First-principles data

## HfMoP$_2$(0 1 0) slab in Imm2, 5.1 Å thick layer
DFT (PBE) results
density of states at the Fermi level: 0.816 states/eV per atom

## zirconium tetrachloride in P2/c
DFT (PBE) results
calculated E$_g$: 3.5 eV

## rock-salt titanium nitride in Fm-3m
r2SCAN meta-GGA results
electronic DOS in a window of about ±0.4 eV centered on the Fermi energy: 0.413 states/eV per atom

## InGaSe$_2$(1 1 0) slab in P4/mmm, 5.8 Å thick layer
vdW-DF-C09 results
E$_{vac}$ − E$_F$: 4.6 eV

## hafnium titanate in I-4m2, titanium-site bismuth, sublattice concentration 1/5
WC results
remark: doubtful: it includes the strain energy of another functional's geometry
energy of substitution: 7.8 eV

## GeSnSTe in R3m
DFT-LDA results
calculated smallest direct gap: 0.414 eV

## In3AsSb2 in Cm
revPBE results
calculated highest occupied to lowest unoccupied eigenvalue gap: 0.000 eV

## Ga$_8$Se$_5$S$_3$ in P3m1, neutral copper interstitial, 48-atom host supercell
r2SCAN+D4 results
calculated largest energy gap near the Fermi level: 1.489 eV
calculated highest occupied to lowest unoccupied eigenvalue gap: 0.000 eV

## CdHgZnS$_3$(0 1 0) slab in Imm2, 7.9 Å thick layer
PBE+D3(BJ) results
calculated E$_g$: 1.4 eV

## zirconium titanate in P2$_1$
RPBE results
remark: doubtful: it includes the strain energy of another functional's geometry
formation energy per atom: -3.0 eV atom⁻¹
measured: ZrTiO4 (alloy, Pbcn): formation enthalpy = -2024 kJ/mol (298.15 K, oxide-melt solution calorimetry)

## ZnSnAsSb in R3m
DFT (PBEsol) results
electronic DOS in a window of about ±0.4 eV centered on the Fermi energy: 0.089 states/eV per atom

## In$_5$P$_3$AsSb(11-20) slab in R3m, 6.5 Å thick layer
DFT (PBE) results
electron affinity χ: 4.4 eV

## Cu$_2$InGaO$_4$ in P2/m
DFT (PBEsol) results
calculated largest energy gap near the Fermi level: 0.580 eV
calculated highest occupied to lowest unoccupied eigenvalue gap: 0.580 eV

## Ti$_2$SiTe$_6$ in C2/m
PET-OMat-S (machine-learned potential) results
B$_0$: 19 GPa

## In$_8$Se$_7$S in Pm
DFT-LDA results
remark: doubtful: it includes the strain energy of another functional's geometry
formation energy per atom: -0.5 eV atom⁻¹

## AlBAs2 in P-4m2
DFT (PBE) results
remark: doubtful
one-third of the trace of the high-frequency dielectric tensor: 11.45
zero-frequency electronic refractive index (directional average): 3.384

## SnSSe in Cm, ultrathin sheet, 1L
PBE+rVV10L results
remark: doubtful
electron effective mass: 0.34 m_e

## HfTi$_2$MoN$_4$ in P3m1, hafnium-site zirconium, sublattice concentration 1/4
PET-OMat-S (machine-learned potential) results
energy of substitution: 0.1 eV

## Ba2SrCaTi4O12 in I4/mmm
rigid-ion Morse (force field) results
G$_H$: 90.38 GPa
Hill Young's modulus E$_H$: 229.7 GPa
ω$_{max}$(Γ) of the simulation cell: 831.5 cm⁻¹
ν$_{VRH}$: 0.271
isotropic aggregate V$_P$: 7.354 km/s
speed of sound (shear waves, polycrystal): 4.125 km/s

## Li$_2$Mg$_3$As$_2$S in P4/mmm
r2SCAN meta-GGA results
electronic DOS in a window of about ±0.4 eV centered on the Fermi energy: 0.155 states/eV per atom

## cesium fluorosilicate(1 1 0) slab in Fm-3m, 12.5 Å thick layer
DFT (PBEsol) results
valence band maximum below the vacuum level: 7.8 eV

## Ti3NiSi4 in Pm, As substituting for Si (next to 2 Ni, 3 Si and 4 Ti), 12.5% As
DFT (PBE) results
electronic DOS in a window of about ±0.4 eV centered on the Fermi energy: 0.583 states/eV per atom

## hcp yttrium(10-10) slab, 9.3 Å thick layer
DFT-LDA results
E$_{vac}$ − E$_F$: 3.6 eV
measured: Y (P63/mmc): work function = 3.1 eV (photoelectric measurement)

## InGaPAs in R3m
revPBE+D3(BJ) results
calculated smallest direct gap: 0.264 eV